tetragonal BaTiO3 [P4mm], +2.4% biaxial strain in the (110) plane / GW (G₀W₀@PBEsol) / theoretical band gap: 3.4 eV [experiment: unstrained BaTiO3 (P4mm): band gap 3.4 eV (bulk)]
vacancy-ordered double perovskite cesium hexachlorotellurate(IV) [Fm-3m, no. 225], +2% biaxial strain in the (001) plane / PBEsol / theoretical band gap: 2.6 eV [experiment: unstrained Cs2TeCl6 (Fm-3m): optical gap 3.15 eV (powder, 300 K, UV-vis absorption)]